DFT results

With PET-OMAD-S (machine-learned potential), we obtain for Ge4PbC3 (P3m1) an isotropic shear modulus μ (Hill approximation) of 56.57 GPa, a Young's modulus (Voigt–Reuss–Hill average) of 141.9 GPa, a second-order elastic constant C11 of 162.4 GPa, a second-order elastic constant C12 of 59.94 GPa, a second-order elastic constant C13 of 46.43 GPa and a second-order elastic constant C33 of 244.6 GPa. As measured, InN (P63mc) has a C12 of 104 GPa (wurtzite, 300 K). As measured, InN (P63mc) has a C11 of 225 GPa (film, grazing-incidence inelastic x-ray scattering), a C13 of 108 GPa (film, grazing-incidence inelastic x-ray scattering) and a C33 of 265 GPa (film, grazing-incidence inelastic x-ray scattering). Calculations on InN with r2SCAN meta-GGA yield an isotropic shear modulus μ (Hill approximation) of 56.82 GPa, a Young's modulus (Voigt–Reuss–Hill average) of 150.0 GPa, a second-order elastic constant C11 of 222.2 GPa, a second-order elastic constant C12 of 109.2 GPa, a second-order elastic constant C13 of 89.54 GPa and a second-order elastic constant C33 of 227.5 GPa. With PET-MAD-S 1.6 (machine-learned potential), we obtain for PbGeSeS3 (P1) an isotropic shear modulus μ (Hill approximation) of 9.64 GPa, a Young's modulus (Voigt–Reuss–Hill average) of 24.34 GPa, a Poisson's ratio (Voigt–Reuss–Hill average) of 0.262, a polycrystalline longitudinal sound velocity of 2.608 km s⁻¹, a transverse acoustic velocity vT in polycrystalline form of 1.481 km s⁻¹ and a Debye characteristic temperature from elastic data of 160.2 K. With PET-MAD-S 1.6 (machine-learned potential), we obtain for ZrW3O8 (P1) an isotropic shear modulus μ (Hill approximation) of 112.2 GPa, a Young's modulus (Voigt–Reuss–Hill average) of 290.3 GPa, a Poisson's ratio (Voigt–Reuss–Hill average) of 0.293, a polycrystalline longitudinal sound velocity of 6.165 km s⁻¹, a transverse acoustic velocity vT in polycrystalline form of 3.333 km s⁻¹ and a Debye characteristic temperature from elastic data of 504.8 K. With optB88-vdW, we obtain for WMoS4 (P-6m2) an isotropic shear modulus μ (Hill approximation) of 40.12 GPa, a Young's modulus (Voigt–Reuss–Hill average) of 99.07 GPa, a second-order elastic constant C11 of 233.4 GPa, a second-order elastic constant C12 of 59.37 GPa and a second-order elastic constant C13 of 12.74 GPa. With PET-OMat-S (machine-learned potential), we obtain for TiMoN2 (Cc) an isotropic shear modulus μ (Hill approximation) of 156.9 GPa, a Young's modulus (Voigt–Reuss–Hill average) of 394.0 GPa, a Poisson's ratio (Voigt–Reuss–Hill average) of 0.256, a polycrystalline longitudinal sound velocity of 8.184 km s⁻¹, a transverse acoustic velocity vT in polycrystalline form of 4.689 km s⁻¹ and a Debye characteristic temperature from elastic data of 719.9 K. Calculations on Mn6Pt5Ni (Pmmm) with PET-OMat-S (machine-learned potential) yield an isotropic shear modulus μ (Hill approximation) of 62.73 GPa and a Young's modulus (Voigt–Reuss–Hill average) of 163.5 GPa. In experiments on TiO2 (P42/mnm), the shear modulus is 111 GPa (rutile), the Young's modulus is 284.2 GPa (rutile, polycrystal, 298 K), the C11 is 273 GPa (rutile, single crystal, 293 K), the C12 is 177.96 GPa (rutile, single crystal, 298 K) and the C13 is 146 GPa. With DFT (PBE), we obtain for rutile TiO2 (P42/mnm) an isotropic shear modulus μ (Hill approximation) of 109.1 GPa, a Young's modulus (Voigt–Reuss–Hill average) of 278.5 GPa, a second-order elastic constant C11 of 258.2 GPa, a second-order elastic constant C12 of 169.2 GPa and a second-order elastic constant C13 of 147.1 GPa.